First-principles data

Task: estimate the vdW-DF3-opt2 result for MgNa2SnS4 (magnesium sodium tin sulfide) in No. 82 (remark: doubtful: it relaxed to a cell whose proportions differ from the given one's by over 8%).
Answer: atomic volume 25.3 Å3/atom

Q: What does HSEsol+SOC give for BaAu2In in R-3m?
A: The calculated band gap is 0.00 eV.

Task: estimate the PBEsol result for TiNb2Mn3 intermetallic in No. 123 (+0.5% uniaxial strain along [100]).
Answer: atomic volume 13.5 Å3/atom

Q: What does PBEsol give for LuScTa2O8 in P2?
A: The compression modulus is 161 GPa.

Q: What does PET-OMat-S (machine-learned potential) give for PbZn3TeSSe2 in No. 8?
A: The compression modulus is 38 GPa.

Q: What does r2SCAN give for PbSbNO2 in No. 46?
A: The atomic volume is 13.4 Å3/atom.

Task: estimate the r2SCAN result for Ca3MgPNI2 in No. 6.
Answer: mass density 3.663 g/cm^3, nearest-neighbor distance averaged over all atoms 2.605 Å, lattice parameter a 6.889 Å, b-axis length 4.002 Å, c 7.741 Å and lattice parameter β (conventional cell) 109.7 degrees

Task: estimate the PET-OMat-S (machine-learned potential) result for La4CuIn3 in Pmm2 (+0.5% uniaxial strain along [010]) (remark: without LO-TO splitting).
Answer: highest phonon wavenumber at q = 0 (without LO–TO splitting) 150 cm-1

Q: What does WC give for IrRh3P4S4 in No. 146 (remark: doubtful: it includes the strain energy of another functional's geometry)?
A: The formation enthalpy is -0.84 eV atom⁻¹.

Task: estimate the rev-vdW-DF2 result for BaIn2Se4 in I422 (remark: doubtful: it includes the strain energy of another functional's geometry).
Answer: formation enthalpy -1.00 eV atom⁻¹

Task: estimate the r2SCAN result for ordered Sn0.3Si0.7 in No. 160.
Answer: atomic volume 24.2 Å3/atom

Task: estimate the rVV10 result for MoVS2Se2 in No. 156 (at 2 GPa).
Answer: atomic volume 18.9 Å3/atom

Task: estimate the PBEsol result for Hg7Cu intermetallic in No. 69 (remark: without LO-TO splitting).
Answer: highest phonon wavenumber at q = 0 (without LO–TO splitting) 140 cm-1

Task: estimate the LDA result for Pb3SeTe2 in No. 71.
Answer: atomic volume 31.2 Å3/atom

Q: What does HSE06 give for BaTiS3 (barium titanium sulfide) in No. 167?
A: The calculated band gap is 0.71 eV.
When BaTiS3 (hexagonal room-temperature phase, P63cm) is measured, the band gap is 0.3 eV (300 K, scanning tunnelling spectroscopy).

Task: estimate the LDA result for MgCd3SeTeS2 in No. 38.
Answer: polycrystalline P-wave velocity 3.960 km s⁻¹, isotropic aggregate VS 1.811 km s⁻¹ and θD^el 204.2 K